Computed values

Q: What does r2SCAN, averaged at 300 K give for AgCl2Cs [P4/nmm]?
A: The ⟨m_h*⟩ is 1.67 m_e.

Q: What does r2SCAN+rVV10, averaged at 300 K give for anti-Ruddlesden-Popper Ca4Sb2O [I4/mmm]?
A: The ⟨m_h*⟩ is 0.47 m_e.

Task: estimate the r2SCAN, averaged at 300 K result for Sr2BiTaO6 [P21/c].
Answer: ⟨m_h*⟩ 0.60 m_e

Q: What does r2SCAN+rVV10, averaged at 300 K give for SSe2Zr [P21/m]?
A: The ⟨m_h*⟩ is 1.38 m_e.

Task: estimate the r2SCAN, averaged at 300 K result for Cu2KO2Tl [Imm2].
Answer: ⟨m_h*⟩ 1.449 m_e

Q: What does r2SCAN+rVV10, averaged at 300 K give for rocksalt gallium nitride?
A: The ⟨m_h*⟩ is 0.62 m_e.
In the lab, GaN (wurtzite, P63mc) shows a hole mass of 0.8 m_e (approximate).

Q: What does r2SCAN+rVV10, averaged at 300 K give for CsVI3 [Pm-3m]?
A: The ⟨m_h*⟩ is 3.10 m_e.

Task: estimate the a calculation of effective masses (r2SCAN on HSE06+D3's structure, without spin-orbit coupling) result for BrITe2 [C2/m].
Answer: ⟨m_h*⟩ 0.85 m_e, conduction-band density of states effective mass 0.52 m_e, minimum directional electron effective mass 0.15 m_e, electron effective mass in the heaviest direction 3.48 m_e, vertical energy gap from the conduction band edge to the next band up 0.24 eV and density of states effective mass of holes m_dh 1.57 m_e

Task: estimate the r2SCAN, averaged at 300 K result for K2O3Sn2 [Pmmn].
Answer: ⟨m_h*⟩ 0.27 m_e

Task: estimate the r2SCAN+rVV10, averaged at 300 K result for I2OSr2 [Ibam].
Answer: ⟨m_h*⟩ 1.40 m_e

Task: estimate the r2SCAN, averaged at 300 K result for BrIIn2 [Pmma].
Answer: ⟨m_h*⟩ 0.30 m_e

Task: estimate the r2SCAN, averaged at 300 K result for Zn2P2Se6 [P-1].
Answer: ⟨m_h*⟩ 1.02 m_e

Q: What does r2SCAN, averaged at 300 K give for GaH6K2Rh [Fm-3m]?
A: The ⟨m_h*⟩ is 0.11 m_e.

Q: What does r2SCAN+rVV10, averaged at 300 K give for CrLiTe2 [P-3m1]?
A: The ⟨m_h*⟩ is 0.58 m_e.

Q: What does r2SCAN, averaged at 300 K give for Br4Ge2Te3 [P-3m1]?
A: The ⟨m_h*⟩ is 0.70 m_e.

Task: estimate the r2SCAN+rVV10, averaged at 300 K result for Ca3N2H4 [R-3m].
Answer: ⟨m_h*⟩ 1.10 m_e

Task: estimate the r2SCAN+rVV10, averaged at 300 K result for Br5Cs2Ge2I [Pm].
Answer: ⟨m_h*⟩ 0.12 m_e

Task: estimate the r2SCAN, averaged at 300 K result for KO2Rh [R-3m].
Answer: ⟨m_h*⟩ 8.02 m_e

Task: estimate the r2SCAN, averaged at 300 K result for double perovskite AgAsCl6Cs2.
Answer: ⟨m_h*⟩ 0.487 m_e

Q: What does r2SCAN, averaged at 300 K give for LiPbSeBr [P4/nmm]?
A: The ⟨m_h*⟩ is 0.22 m_e.

Task: estimate the a calculation of effective masses (r2SCAN on HSE06's structure, without spin-orbit coupling) result for α-gallium oxide.
Answer: ⟨m_h*⟩ 1.93 m_e, conduction-band density of states effective mass 0.25 m_e, minimum directional electron effective mass 0.26 m_e, electron effective mass in the heaviest direction 0.26 m_e, vertical energy gap from the conduction band edge to the next band up 3.98 eV and density of states effective mass of holes m_dh 6.85 m_e
When Ga2O3 (alpha (corundum, rhombohedral), R-3c) is measured, the electron mass is 0.297 m_e (film, in the basal plane, infrared ellipsometry).

Task: estimate the r2SCAN+rVV10, averaged at 300 K result for Al2MgS2Te2 [R-3m].
Answer: ⟨m_h*⟩ 0.87 m_e

Task: estimate the r2SCAN, averaged at 300 K result for KAg2SbS4 [I-42m].
Answer: ⟨m_h*⟩ 0.68 m_e

Task: estimate the r2SCAN, averaged at 300 K result for CaS2Sn [I41/amd].
Answer: ⟨m_h*⟩ 0.15 m_e